Computed values

Task: estimate the GW (G0W0@PBE) result for HP3-silicon disulfide (-1.5% (001) biaxial strain).
Answer: calculated direct gap E_g,dir 4.043 eV

Task: estimate the HSE06@PBE result for Sn3Si7 (space group Imm2) (remark: doubtful: the step to a band edge, which was taken from another method's bands, may not hold here).
Answer: calculated direct gap E_g,dir 0.953 eV

Task: estimate the DFT-PBEsol result for hexagonal yttrium orthoaluminate.
Answer: calculated direct gap E_g,dir 3.945 eV

Q: What does HSE06@PBE give for β-silicon nitride (+2.25% (0001) biaxial strain)?
A: The calculated direct gap E_g,dir is 5.955 eV.
As measured, unstrained Si3N4 (γ, spinel, Fd-3m) has a band gap of 5.05 eV.

Q: What does HSE03 give for zinc selenide (ZnSe) (space group P63mc) (cell parameters taken from ZnS)?
A: The calculated direct gap E_g,dir is 3.087 eV.
Measurements on unstrained ZnSe (wurtzite, P63mc) find a band gap of 2.8 eV (0 K, direct).

Q: What does DFT-HSE06 give for Li8GeO6 (space group R-3)?
A: The calculated direct gap E_g,dir is 6.028 eV.

Task: estimate the HSE06@PBE result for germanium dioxide (GeO2) (space group I4/m).
Answer: calculated direct gap E_g,dir 4.420 eV
Experiment gives GeO2 (rutile, P42/mnm) a band gap of 4.68 eV (10 K, optical absorption).

Task: estimate the GW (G0W0@PBE) result for tungsten dioxide (WO2) (space group P63/mmc).
Answer: calculated direct gap E_g,dir 2.325 eV

Task: estimate the PW91 result for GaBNAs (space group P-6m2).
Answer: calculated direct gap E_g,dir 0.671 eV

Task: estimate the DFT-r2SCAN result for Al4HfTiO10 (space group Amm2) (+1.2% (001) biaxial strain).
Answer: calculated direct gap E_g,dir 3.709 eV

Task: estimate the DFT-PBE result for gallium oxide (Ga2O3) (space group R-3) (-1.2% [0001] uniaxial strain).
Answer: calculated direct gap E_g,dir 2.997 eV
Experimentally, unstrained Ga2O3 (β, C2/m) has a smallest direct gap of 4.9 eV (ARPES).

Q: What does DFT-PBEsol give for hexagonal gallium nitride?
A: The calculated direct gap E_g,dir is 1.901 eV.
Experiment gives it a band gap of 3.4 eV (wurtzite, at Γ).

Q: What does GW (G0W0@PBE) give for barium fluoride (BaF2) (space group Fm-3m) (cell parameters taken from SrF2)?
A: The calculated direct gap E_g,dir is 10.69 eV.
In experiments on unstrained BaF2 (fluorite, Fm-3m), the smallest direct gap is 11.0 eV (single crystal, Γ15-Γ1 interband transition, above exciton peak, reflection spectra).

Q: What does PBE0 give for SrSc2ZrO6 (space group R32)?
A: The calculated direct gap E_g,dir is 5.391 eV.

Task: estimate the DFT-HSE06 result for Sr2ZrTiO6 (space group I4/m) (-2.25% strain along [110], no Poisson relaxation).
Answer: calculated direct gap E_g,dir 4.250 eV

Q: What does HSE06@PBE give for strontium aluminum niobate (Sr2AlNbO6) (space group P4/mmm)?
A: The calculated direct gap E_g,dir is 3.100 eV.

Task: estimate the GW (G0W0@PBE) result for cubic SrTiO3 (space group Pm-3m) (-0.5% biaxial strain in the (001) plane).
Answer: calculated direct gap E_g,dir 3.588 eV
As measured, unstrained SrTiO3 (cubic perovskite, Pm-3m) has a smallest direct gap of 3.77 eV (single crystal, 300 K, spectroscopic ellipsometry).

Task: estimate the DFT-PBE result for KLaZrTiO6 (space group P2/m).
Answer: calculated direct gap E_g,dir 2.474 eV

Q: What does PBEsol0 give for CsCu2Br3 (space group Cmcm) (cell parameters taken from CsCu2I3)?
A: The calculated direct gap E_g,dir is 3.552 eV.

Q: What does DFT-PBEsol give for HfZr2TiO8 (space group P2) (shear strain of +1.5% between the [010] and [001] directions)?
A: The calculated direct gap E_g,dir is 2.983 eV.

Task: estimate the DFT-r2SCAN result for Zn4Te3O (space group Cm).
Answer: calculated direct gap E_g,dir 1.472 eV

Q: What does r2SCAN+rVV10 give for ZrTiCo2Sb2 (space group P-4m2)?
A: The calculated direct gap E_g,dir is 1.272 eV.

Task: estimate the DFT-r2SCAN result for zirconium titanate (ZrTiO4) (space group I-4m2).
Answer: calculated direct gap E_g,dir 2.975 eV
Experimentally, ZrTiO4 (alloy, Pbcn) has a band gap of 3.65 eV (diffuse reflectance at room temperature).

Q: What does DFT-PBEsol give for Pb2SSe (space group P2/m) (+2% (010) biaxial strain) (remark: doubtful: the gap is so narrow that the bands may be crossed or inverted)?
A: The calculated direct gap E_g,dir is 0.205 eV.
When unstrained PbS0.5Se0.5 (alloy, Fm-3m) is measured, the band gap is 0.33 eV (300 K).